Task: estimate the r²SCAN+D3(BJ) result for monoclinic NbI<sub>3</sub>Br (space group C2/m).
Answer: formation energy -0.9 eV per atom

Q: What does r2SCAN give for Hf2GaN (space group R-3m)?
A: The formation energy is -1.2 eV per atom.

Task: estimate the PBEsol result for tetragonal Mg<sub>8</sub>CuAuO<sub>10</sub> (space group P4/m).
Answer: formation energy -2.2 eV per atom

Q: What does HSE06 give for δ-NbNi<sub>3</sub> (remark: doubtful: it includes the strain energy of another functional's geometry)?
A: The formation energy is -0.2 eV per atom.
In experiments on it, the formation enthalpy is -127.2 kJ/mol (powder, calorimetry).

Q: What does PBEsol give for orthorhombic Sn<sub>2</sub>Pb<sub>3</sub>STe<sub>4</sub> (space group Imm2)?
A: The formation energy is -0.4 eV per atom.

Q: What does WC give for orthorhombic La<sub>2</sub>Ni<sub>3</sub>Pd<sub>2</sub>Au<sub>2</sub> (space group Fmm2) (remark: doubtful: it includes the strain energy of another functional's geometry)?
A: The formation energy is -0.5 eV per atom.

Q: What does PET-OMAD-S (machine-learned potential) give for Y2GaTe (space group R-3m)?
A: The formation energy is -1.0 eV per atom.

Q: What does SCAN give for triclinic Ta<sub>2</sub>Nb<sub>2</sub>As<sub>3</sub>P<sub>5</sub> (space group P1) (remark: doubtful: it includes the strain energy of another functional's geometry)?
A: The formation energy is -0.6 eV per atom.